When orthorhombic intermetallic Y3Mg2Ni2 (space group Cmmm) is calculated with r2SCAN meta-GGA, the G-modulus is 30.3 GPa, the Young modulus is 77.1 GPa, the Poisson's ratio is 0.27, the ρ is 4.49 g/cm³, the B is 56.4 GPa and the Ranganathan–Ostoja-Starzewski anisotropy index is 0.87.
When monoclinic Rb2Bi2(SeO3)3F2 (space group Cm) is calculated with r2SCAN meta-GGA, the G-modulus is 17.9 GPa, the Young modulus is 46.7 GPa, the Poisson's ratio is 0.31, the ρ is 5.51 g/cm³, the B is 39.7 GPa and the Ranganathan–Ostoja-Starzewski anisotropy index is 1.4.
When tetragonal LiPaAsN (space group P4/nmm) is calculated with r2SCAN meta-GGA, the G-modulus is 68.3 GPa, the Young modulus is 165 GPa, the Poisson's ratio is 0.21, the ρ is 8.18 g/cm³, the B is 90.2 GPa and the Ranganathan–Ostoja-Starzewski anisotropy index is 0.57.
We ran r2SCAN meta-GGA on monoclinic copper zinc fluoride (CuZn2F6) (space group P21/c) and found that its G-modulus is 22.1 GPa, its Young modulus is 59.4 GPa, its Poisson's ratio is 0.35, its ρ is 4.69 g/cm³, its B is 56.7 GPa and its Ranganathan–Ostoja-Starzewski anisotropy index is 1.4.
When tetragonal manganese palladium telluride (MnPd6Te) (space group P4/mmm) is calculated with r2SCAN meta-GGA, the G-modulus is 42.6 GPa, the Young modulus is 117 GPa, the Poisson's ratio is 0.37, the ρ is 10.8 g/cm³, the B is 154 GPa and the Ranganathan–Ostoja-Starzewski anisotropy index is 0.78.
When triclinic Y(SeO3)F (space group P-1) is calculated with r2SCAN meta-GGA, the G-modulus is 24.4 GPa, the Young modulus is 59.9 GPa, the Poisson's ratio is 0.23, the ρ is 3.98 g/cm³, the B is 23.2 GPa and the Ranganathan–Ostoja-Starzewski anisotropy index is 11.
When orthorhombic scandium selenide (Sc2Se) (space group Cmcm) is calculated with r2SCAN meta-GGA, the G-modulus is 42.8 GPa, the Young modulus is 107 GPa, the Poisson's ratio is 0.25, the ρ is 4.15 g/cm³, the B is 72.7 GPa and the Ranganathan–Ostoja-Starzewski anisotropy index is 0.33.
We ran r2SCAN meta-GGA on Mg4Pd2Ag (space group R-3m) and found that its G-modulus is 28.4 GPa, its Young modulus is 75.4 GPa, its Poisson's ratio is 0.33, its ρ is 5.44 g/cm³, its B is 72.8 GPa and its Ranganathan–Ostoja-Starzewski anisotropy index is 0.06.
When monoclinic calcium titanium oxide (CaTi4O8) (space group C2/m) is calculated with r²SCAN+U, the G-modulus is 58.9 GPa, the Young modulus is 146 GPa, the Poisson's ratio is 0.24, the ρ is 3.45 g/cm³, the B is 82.4 GPa and the Ranganathan–Ostoja-Starzewski anisotropy index is 2.5.
When trigonal strontium aluminosilicate (space group P-3c1) is calculated with r2SCAN meta-GGA, the G-modulus is 43.6 GPa, the Young modulus is 114 GPa, the Poisson's ratio is 0.30, the ρ is 3.04 g/cm³, the B is 95.0 GPa and the Ranganathan–Ostoja-Starzewski anisotropy index is 0.28. When SrAl2Si2O8 (monoclinic feldspar, C2/c) is measured, the bulk modulus is 84 GPa (single crystal, single-crystal XRD in diamond-anvil cell). When SrAl2Si2O8 (triclinic, P-1) is measured, the density is 3.12 g/cm³.
We ran r2SCAN meta-GGA on hexagonal intermetallic La3NiGa5 (space group P-62m) and found that its G-modulus is 30.4 GPa, its Young modulus is 79.2 GPa, its Poisson's ratio is 0.30, its ρ is 6.85 g/cm³, its B is 65.6 GPa and its Ranganathan–Ostoja-Starzewski anisotropy index is 1.6.
When rhombohedral Y8Si3PS4 (space group R-3m) is calculated with r2SCAN meta-GGA, the G-modulus is 54.1 GPa, the Young modulus is 132 GPa, the Poisson's ratio is 0.22, the ρ is 4.29 g/cm³, the B is 78.8 GPa and the Ranganathan–Ostoja-Starzewski anisotropy index is 0.41.
When orthorhombic indium tin fluoride (InSnF3) (space group Cmcm) is calculated with r²SCAN+rVV10, the G-modulus is 10.6 GPa, the Young modulus is 26.9 GPa, the Poisson's ratio is 0.27, the ρ is 5.22 g/cm³, the B is 16.2 GPa and the Ranganathan–Ostoja-Starzewski anisotropy index is 8.9.
We ran r2SCAN meta-GGA on monoclinic Y3GeOS (space group P21/m) and found that its G-modulus is 46.0 GPa, its Young modulus is 114 GPa, its Poisson's ratio is 0.24, its ρ is 4.76 g/cm³, its B is 71.2 GPa and its Ranganathan–Ostoja-Starzewski anisotropy index is 0.40.
We ran r²SCAN+U on Y2VO5 (space group C2/c) and found that its G-modulus is 49.8 GPa, its Young modulus is 127 GPa, its Poisson's ratio is 0.28, its ρ is 4.57 g/cm³, its B is 93.1 GPa and its Ranganathan–Ostoja-Starzewski anisotropy index is 0.88.
When 2H-aluminium phosphide is calculated with r2SCAN meta-GGA, the G-modulus is 50.1 GPa, the Young modulus is 127 GPa, the Poisson's ratio is 0.27, the ρ is 2.34 g/cm³, the B is 90.3 GPa and the Ranganathan–Ostoja-Starzewski anisotropy index is 0.20. As measured, AlP (F-43m) has a bulk modulus of 95 GPa. As measured, AlP (cubic, F-43m) has a density of 2.4 g/cm³ (300 K).
When Cs4CdBi2 (space group R-3m) is calculated with r²SCAN+rVV10, the G-modulus is 3.8 GPa, the Young modulus is 10.2 GPa, the Poisson's ratio is 0.34, the ρ is 4.47 g/cm³, the B is 10.4 GPa and the Ranganathan–Ostoja-Starzewski anisotropy index is 1.5.
We ran r2SCAN meta-GGA on Y2MgIr3Si4 (space group P-4m2) and found that its G-modulus is 54.6 GPa, its Young modulus is 147 GPa, its Poisson's ratio is 0.34, its ρ is 8.60 g/cm³, its B is 154 GPa and its Ranganathan–Ostoja-Starzewski anisotropy index is 0.27.
We ran r²SCAN+rVV10 on trigonal NiNF (space group P-3m1) and found that its G-modulus is 42.7 GPa, its Young modulus is 107 GPa, its Poisson's ratio is 0.26, its ρ is 5.20 g/cm³, its B is 64.4 GPa and its Ranganathan–Ostoja-Starzewski anisotropy index is 1.4.
We ran r2SCAN meta-GGA on wurtz-kesterite Li2ZnGeSe4 and found that its G-modulus is 17.8 GPa, its Young modulus is 46.1 GPa, its Poisson's ratio is 0.29, its ρ is 4.14 g/cm³, its B is 37.2 GPa and its Ranganathan–Ostoja-Starzewski anisotropy index is 0.24. In experiments on it, the density is 4.193 g/cm³ (monoclinic, calculated from X-ray cell).
We ran r2SCAN meta-GGA on tetragonal calcium nickel arsenide (CaNi2As2) (space group I4/mmm) and found that its G-modulus is 45.5 GPa, its Young modulus is 117 GPa, its Poisson's ratio is 0.29, its ρ is 6.25 g/cm³, its B is 93.7 GPa and its Ranganathan–Ostoja-Starzewski anisotropy index is 0.62.
We ran r2SCAN meta-GGA on WRh2Zn (space group P4/mmm) and found that its G-modulus is 120 GPa, its Young modulus is 309 GPa, its Poisson's ratio is 0.29, its ρ is 13.5 g/cm³, its B is 239 GPa and its Ranganathan–Ostoja-Starzewski anisotropy index is 0.51.
We ran r2SCAN meta-GGA on monoclinic SrLaMgRuO6 (space group Pc) and found that its G-modulus is 78.6 GPa, its Young modulus is 201 GPa, its Poisson's ratio is 0.28, its ρ is 6.07 g/cm³, its B is 148 GPa and its Ranganathan–Ostoja-Starzewski anisotropy index is 0.06.
We ran r2SCAN meta-GGA on Sr2MgAu4Ge3 (space group P-4m2) and found that its G-modulus is 28.8 GPa, its Young modulus is 76.7 GPa, its Poisson's ratio is 0.33, its ρ is 9.22 g/cm³, its B is 75.0 GPa and its Ranganathan–Ostoja-Starzewski anisotropy index is 0.36.